Formula & Space group & Case & observed & Theory & Remark & Result \\
\hline
In2SeS & P-6m2 & - & - & DFT (LDA) & - & hole mass (harmonic mean over directions) 0.121 m_e \\
Hf1 Se8 Zr3 & P$\bar{3}$m1, No. 164 & +1.6% biaxial strain parallel to (0001) & - & optB88-vdW & without LO-TO splitting & highest zone-center phonon 241 cm⁻¹ \\
O2 Si1 & Cc, No. 9 & - & a = 18.49, b = 4.991 Å (single crystal, single-crystal X-ray diffraction, on the paper's own axes), density 2.269 g/cm³ (α-tridymite, calculated from cell) & DFT-PBEsol & - & lattice constant a 5.085 Å; lattice constant b 8.733 Å; lattice constant c 8.384 Å; density 2.145 g/cm³; mean distance to the nearest neighbour 1.616 Å; β of the conventional cell 91.53 ° \\
B2 NiSi & - & - & NiSi (Pnma): volume 12.10 Å³/atom (diffraction) & GFN1-xTB (tight binding) & - & volume 13 Å³ per atom \\
B20 CoSi & P213 & at 8 GPa & - & GFN1-xTB (tight binding) & - & volume 11 Å³ per atom \\
Ba2 Cu2 La1 O7 Tl1 & Pmm2, No. 25 & [001] axis strained uniaxially by +1% & - & DFT-r2SCAN & - & longest distance from Ba to its first shell of neighbours 2.947 Å; mean transverse strain -0.316 % \\
Si & I-43m & at 1 GPa & Si (Fd-3m) at ambient pressure: hole mass 0.49 m_e (300 K) & GLLB-SC & - & hole mass (harmonic mean over directions) 0.431 m_e \\
NaFeMnO4 & Imma & - & - & PBE+U & - & magnetic moment 0.3 μB per atom \\
Cd2 Mg1 Te5 Zn2 & Imm2, No. 44 & +2% biaxial strain parallel to (001) & - & rSCAN & - & hole mass (harmonic mean over directions) 0.271 m_e \\
Sc2 Se2 Te1 & - & atomically thin sheet, ε$_{biax}$ = -1.5% in plane & - & GLLB-SC & - & calculated band gap 1.0 eV \\
Pb3 S1 Te2 & I4/mmm, No. 139 & - & - & DFT-PBEsol & - & calculated smallest direct gap 0.183 eV \\
Al1 Cu1 O8 W2 & C2/c, No. 15 & - & - & DFT-PBE & doubtful: it includes the strain energy of another functional's geometry & formation energy -2.1 eV per atom \\